DFT results

At the HSE06 hybrid DFT level, In8Se12S3 (C2/c) shows a calculated minimum vertical gap between the valence and conduction bands of 2.23 eV and a calculated band-gap energy (incl. SOC) of 2.16 eV. At the HSE06 hybrid DFT level, the samarium copper sulfide SmCuS2 (P3m1) (remark: 4f levels left out) shows a calculated minimum vertical gap between the valence and conduction bands of 2.90 eV and a calculated band-gap energy (incl. SOC) of 2.32 eV. At the r2SCAN meta-GGA level, BaFe3As3 (P21/m) shows a shear modulus G of 24 GPa and a Young's modulus of 63 GPa. According to HSE06 hybrid DFT, LaAg(CO3)2 (Pmc21) has a calculated minimum vertical gap between the valence and conduction bands of 4.26 eV and a crystallographic density Dx of 4.83 g cm⁻³. According to r2SCAN meta-GGA, the (010) facet of sylvanite AgAuTe4 (remark: on (010), next to Te) has an EFS(H2O dissociation, adjacent fragments, r²SCAN) of 1.42 eV. At the r²SCANh level, the barium rhodium tantalum oxide Ba7RhTa16O48 (C2/m) shows a mean atomic volume of 15 Å^3/atom. At the r2SCAN meta-GGA level, a Be interstitial in tetragonal Nb4N3 (remark: sensitive to the k-mesh) shows a binding energy of a single interstitial Be atom of -1.16 eV. At the r2SCAN meta-GGA level, the (100) facet of spinel Y2CdSe4 (another cut) (remark: may be polar) shows a surface energy γ of 0.7 J/m^2. According to r2SCAN meta-GGA, the (0001) facet of intermetallic Gd2Ni7 (R-3m) has a surface energy γ of 1.6 J/m^2. According to r²SCAN+rVV10, the (111) facet of PbCuAsO4 (P-1) has a surface energy γ of 0.5 J/m^2. According to HSE06+D3, the lithium magnesium cadmium phosphide Li2MgCdP2 (P-4m2) has a calculated bandgap energy of 2.0 eV. At the r2SCAN meta-GGA level, ordered Hf0.75Ti0.25N (R-3m) shows a formation energy of -1.9 eV per atom. At the r²SCAN+D4 level, As2TeS6 (C2/m) shows a formation energy of 0.1 eV per atom. According to r2SCAN meta-GGA, GaF3 (R-3c) (no spin) has a calculated bandgap energy of 6.2 eV. In the lab, GaF3 (rhombohedral, R-3c) shows a band gap of 9.6 eV. At the derived from r²SCAN, and from the RPA on the lowest face (on RPBE's orbitals, with r²SCAN's relaxation) level, D022 TaNi3 (I4/mmm) shows a shear modulus × atomic spacing / surface energy (RPA) of 8.7. At the DFT (PBEsol) level, the hafnium ruthenium germanide HfRuGe2 (Pbam) shows a shear modulus G of 90 GPa and a Young's modulus of 232 GPa. At the vdW-DF-cx level, Bi2MnTe4 (R-3m) shows a mean atomic volume of 31 Å^3/atom. In the lab, Bi2MnTe4 (R-3m) shows a volume of 31.69 Å³/atom (diffraction). According to r²SCAN+rVV10, the (11-20) surface of CdAlBiTe (R3m) has an E_vac − E_CBM (semilocal DFT) of 4.39 eV and a depth of the valence band maximum below the vacuum level in semilocal DFT of 4.83 eV. According to r2SCAN meta-GGA, the (023) facet of intermetallic Hf3Pd3Al2 (Cmcm) has an electron work function of 3.8 eV. At the r²SCAN+rVV10 level, the (110) facet of chalcopyrite GaAs0.5P0.5 (I-42d) shows a surface energy γ of 0.9 J/m^2. At the r2SCAN meta-GGA level, the silver magnesium indium selenide AgMg2InSe4 (Pmn21) shows an ion-clamped dielectric constant (r²SCAN) of 5.49. At the r2SCAN meta-GGA level, the silver cadmium indium sulfide AgCdInS3 (Cm) shows a shear modulus G of 15 GPa and a Young's modulus of 42 GPa. According to r2SCAN meta-GGA, Zr3Al3C5 (P63/mmc) has a crystallographic density Dx of 5.13 g cm⁻³, a decomposition energy ΔEd (compound minus competing phases) of -3 meV atom⁻¹, a cohesion energy of 6.68 eV per atom and a DOS(EF) of 0.08 per eV per atom. In experiments on it, the density is 5.02 g/cm³ (ceramic). According to r2SCAN meta-GGA, the iron cobalt silicide Fe2Co5Si (Pbam) has a formation energy of -0.2 eV per atom. At the HSE06+D3 level, Ag2CdGeTe2Se2 (C2) shows a net spin moment of 0.0 Bohr magnetons per atom. At the HSE06 hybrid DFT level, ordered Mg0.25Hg0.75Te (P-43m) shows a calculated minimum vertical gap between the valence and conduction bands of 0.77 eV. At the r²SCAN+rVV10 level, Ba2Nb2TeO10 (Pbca) shows a formation energy of -2.7 eV per atom. At the r²SCAN+D4 level, W2O3I4 (C2/m) (remark: the magnetic order is undecided) shows a maximum atomic magnetic moment μ_max of 0.05 μB, a spontaneous magnetization of 0.01 T, an absolute value of the spin polarization at EF of 3 % and an energy gain of the FM state over the most stable alternative spin configuration of -5 meV per magnetic atom. According to r2SCAN meta-GGA, Ca16PdSi7O32 (Cm) (remark: the magnetic order is undecided) has a net spin moment of 0.0 Bohr magnetons per atom. According to RPBE, the (10-10) facet of scandium germanide Sc5Ge3 (P63/mcm) (remark: on the Sc side of (10−10), nearest to Sc) has a RPBE activation energy for CH4 dissociation from the gas phase of 0.46 eV, a DFT-RPBE transition state energy for dissociative chemisorption of CH4 of 0.46 eV and an E_ads(dissociated CH4, adjacent fragments, RPBE) of -1.13 eV. At the r²SCAN+U level, the barium molybdenum oxide Ba3Mo2O9 (R-3c) shows a crystallographic density Dx of 6.01 g cm⁻³ and a decomposition energy ΔEd (compound minus competing phases) of 7 meV atom⁻¹. At the r2SCAN meta-GGA level, intermetallic GdHgSn2 (P4/mmm) shows a bulk modulus B0 of 65 GPa.